[r2SCAN] magnesium antimonate in P-31m, #162: electron band mass = 0.33 mₑ
[SCAN] YSc2AlN4 in C2/m, #12, biaxially strained by +1% in the (010) plane: electron band mass = 0.33 mₑ
[WC] wurtz-stannite Ag2HgGeS4 in Pmn21, #31: electron band mass = 0.09 mₑ
[r2SCAN+D3(BJ)] C4Cl4S3 in P-1, #2: electron band mass = 2.18 mₑ
[TM] MgLa2SiO6 in R-3, #148: electron band mass = 0.72 mₑ
[rev-vdW-DF2] HRhS2 in Pmn21, #31: electron band mass = 0.31 mₑ
[r2SCAN+D3(BJ)] RuO4 in C2/c, +2% biaxial strain in the (001) plane, other dimensions held: electron band mass = 2.36 mₑ
[GLLB-SC] wurtzite zinc telluride in P63mc, #186, -2% axial strain in the [11-20] direction: electron band mass = 0.10 mₑ; vs expt.: unstrained ZnTe (F-43m): electron mass 0.13 m_e
[WC] BaSnZr2O6 in Amm2, #38: electron band mass = 0.66 mₑ
[HSE06+D3] C14H24Si2 in C2/m, at 1 GPa (remark: doubtful): electron band mass = 2.12 mₑ
[HSE06] InAl3P4 in Amm2, #38, using the GaAl3P4 cell parameters: electron band mass = 0.31 mₑ
[PBEsol] Na6AsPS8 in Pm, +1% uniaxial strain along [001] (remark: doubtful): electron band mass = 1.78 mₑ
[HSE06] YTaN2O in Pmc21, #26, P = 5 GPa (remark: doubtful): electron band mass = 0.94 mₑ
[HSE06] FrCrSe2 in R-3m, #166: electron band mass = 0.33 mₑ
[PBEsol] Rb2MnBr4 in Fmmm, -1% uniaxial strain along [001] (remark: doubtful): electron band mass = 4.71 mₑ
[r2SCAN+D3(BJ)] C7H3F2N in P21/m, at 6 GPa: electron band mass = 3.56 mₑ
[WC] Na2LiSbSe4 in I-4, #82, using the Na2LiPSe4 cell parameters: electron band mass = 0.66 mₑ
[mTASK] Sr3CaO4 in Cmmm (remark: doubtful): electron band mass = 0.55 mₑ
[r2SCAN] Ga2Si2S5O in Cm: electron band mass = 0.55 mₑ
[r2SCAN+D3(BJ)] C2H6Hg2O6S2 in C2/c, at 3 GPa: electron band mass = 0.66 mₑ
[HSE06] Na2Li2MgZnTe4 in Cm, #8, +3.6% axial strain in the [010] direction: electron band mass = 0.19 mₑ
[rVV10] tetraphosphorus nonasulfide in P21/c, #14, -1% axial strain in the [100] direction (remark: doubtful: the k-points may have missed a band edge, or a crossing of bands): electron band mass = 1.53 mₑ
[r2SCAN] copper(I) phosphide in Pm-3m, #221: electron band mass = 0.27 mₑ
[N12] Zn3GeS4 in Pmm2: electron band mass = 0.59 mₑ